Computed values

When scandium tantalate in Pc, No. 7 (at 6 GPa) is calculated with PBEsol, the lowest optical phonon frequency at Γ (imaginary shown as negative) is 137.3 cm⁻¹, the average ε∞ is 5.672 and the mean long-wavelength refractive index is 2.382.
We ran HSE06 on a two-dimensional (2D) nanosheet of GeSb₂Se₂Te₂ (remark: doubtful: the step to a band edge, which was taken from another method's bands, may not hold here) and found that its electron affinity is 4.9 eV.
We ran PBE on a sheet of Tl2O (+1.5% biaxial strain in its plane) and found that its electron affinity is 3.6 eV.
We ran PBEsol on KLiNb₂Se₆ in R32, No. 155 and found that its atomic volume is 24 Å³ per atom.
When SnSi2 in Fm-3m is calculated with LDA (remark: doubtful: it includes the strain energy of another functional's geometry), the energy difference ΔE with respect to the P3m1 phase is 559.5 meV atom⁻¹.
We ran PBE on Ti4Mo4C5 in Cm (-1% biaxial strain in the (010) plane) and found that its atomic volume is 12 Å³ per atom.
When GeC₃ in P6̄m2, No. 187 is calculated with r2SCAN+rVV10, the atomic volume is 13 Å³ per atom.
When Nb in Im-3m is calculated with PBE, the atomic volume is 18 Å³ per atom. In experiments on Nb (Im-3m), the volume is 18.56 Å³/atom (diffraction).